Q: What does PBEsol give for orthorhombic Rb5Cl3Br2 (Immm) (under biaxial strain of +1% in the (001) plane)?
A: The calculated direct gap Eg,dir is 4.410 eV.

Task: estimate the PBE result for SbSe3 (P4/mmm).
Answer: heat of formation 0.12 eV/atom

Q: What does MACE-MPA-0+D3(BJ) (machine-learned potential) give for trigonal MgCd2ZnO4 (P3m1)?
A: The Hill-averaged shear modulus GH is 23.05 GPa, the VRH Young's modulus is 64.31 GPa, the C11 is 131.1 GPa, the C12 is 78.36 GPa, the C13 is 83.28 GPa and the C33 is 180.7 GPa.

Q: What does PET-MAD-S 1.6 (machine-learned potential) give for cubic Y6AlGaC2 (Fm-3m)?
A: The B0 is 87 GPa.

Task: estimate the PBEsol result for PbTeO3 (P21/m) (+2% uniaxial strain along [010]).
Answer: reciprocal of the direction-averaged inverse hole effective mass 1.307 m_0

Q: What does MS2 give for cubic metallic rhodium (Fm-3m) (external pressure of 10 GPa)?
A: The V/N is 13.2 A^3/atom.
Experiment gives Rh (Fm-3m) at ambient pressure a volume of 13.75 Å³/atom (diffraction).

Task: estimate the LDA (VWN) result for orthorhombic chromium thiobromide (Pmmn) ([001] axis strained uniaxially by +1.6%).
Answer: highest spin moment of any atom 2.777 μB
Measurements on unstrained CrSBr (orthorhombic FeOCl-type, Pmmn) find an ordered moment of 3.09 μB (for Cr, 1.8 K, neutron powder diffraction).

Q: What does GW (G₀W₀@PBE) give for B3 zinc monoxide?
A: The calculated direct gap Eg,dir is 1.657 eV.
In the lab, it shows a band gap of 3.27 eV (zinc blende).

Q: What does LDA give for orthorhombic SrCaZr2O6 (Imm2) (external pressure of 15 GPa)?
A: The unit-cell edge length a is 5.554 Å, the b is 7.763 Å, the lattice parameter c is 5.605 Å, the theoretical density is 5.582 g/cm3, the ⟨dNN⟩ is 2.078 Å and the minimum first-shell coordination distance d_min of O is 2.025 Å.

Task: estimate the PBE result for Ca (Im-3m).
Answer: V/N 42.1 A^3/atom
Measurements on Ca (Fm-3m) find a volume of 43.63 Å³/atom (299 K, diffraction).

Task: estimate the optB88-vdW result for rhombohedral Sn3SiO8 (R-3) (under biaxial strain of -1% in the (0001) plane).
Answer: V/N 10.5 A^3/atom

Q: What does PET-OMat-S (machine-learned potential) give for Pr2V2O7 (Fd-3m)?
A: The Hill-averaged shear modulus GH is 74.24 GPa, the VRH Young's modulus is 194.9 GPa, the C11 is 278.9 GPa, the C12 is 120.6 GPa, the C44 is 71.13 GPa and the Poisson's ratio (Hill) is 0.313.

Q: What does GFN1-xTB (tight binding) give for monoclinic AlB7N8 (Cm) (under biaxial strain of +1% in the (001) plane)?
A: The strain energy Es is 3.099 meV per atom and the average in-plane stress (σxx + σyy)/2 (tensile > 0) is 7.516 GPa.

Q: What does GW (G₀W₀@PBE) give for monoclinic ScIn2GaN4 (Cm)?
A: The calculated bandgap is 1.68 eV.

Q: What does PBEsol give for InGaAl4N6 (Cm) (-1.5% uniaxial strain along [010])?
A: The unit-cell edge length a is 11.73 Å, the b is 3.138 Å, the lattice parameter c is 7.614 Å, the theoretical density is 4.615 g/cm3, the ⟨dNN⟩ is 1.910 Å and the minimum first-shell coordination distance d_min of N is 1.863 Å.

Q: What does GW (G₀W₀@PBE) give for trigonal Al3P2As (P3m1)?
A: The calculated direct gap Eg,dir is 3.154 eV.